Simulation summary

AuNbTi₂ in P4/mmm, no. 123 / PBEsol (remark: without LO-TO splitting) / highest Γ-point phonon frequency: 264 cm-1
AuInNiPd in Pmmm, no. 47, -3% (001) biaxial strain / HSE03 (remark: without LO-TO splitting) / highest Γ-point phonon frequency: 216 cm-1
AgSr₂ in Pnnm, no. 58 / HSE06 (remark: without LO-TO splitting) / highest Γ-point phonon frequency: 119 cm-1
CuO₂Rh in P6₃/mmc, no. 194 / PBEsol (remark: without LO-TO splitting) / highest Γ-point phonon frequency: 692 cm-1
CaF2 in Fm-3m, started as fluorite / PET-OMAD-S (machine-learned potential) (remark: without LO-TO splitting) / highest Γ-point phonon frequency: 317 cm-1; vs experiment: highest zone-centre phonon = 323 cm⁻¹ (fluorite, single crystal, 300 K, Raman spectroscopy)
CaMgSe2 in R-3m / PBEsol (remark: without LO-TO splitting) / highest Γ-point phonon frequency: 285 cm-1
AgAu₂In₂Sn in P4̄m2, no. 115, under biaxial strain of -2.25% in the (001) plane, other dimensions fixed / PET-OMAD-S (machine-learned potential) (remark: without LO-TO splitting) / highest Γ-point phonon frequency: 172 cm-1
Al₂As₂BP in I4̄m2, no. 119 / PBEsol (remark: without LO-TO splitting) / highest Γ-point phonon frequency: 591 cm-1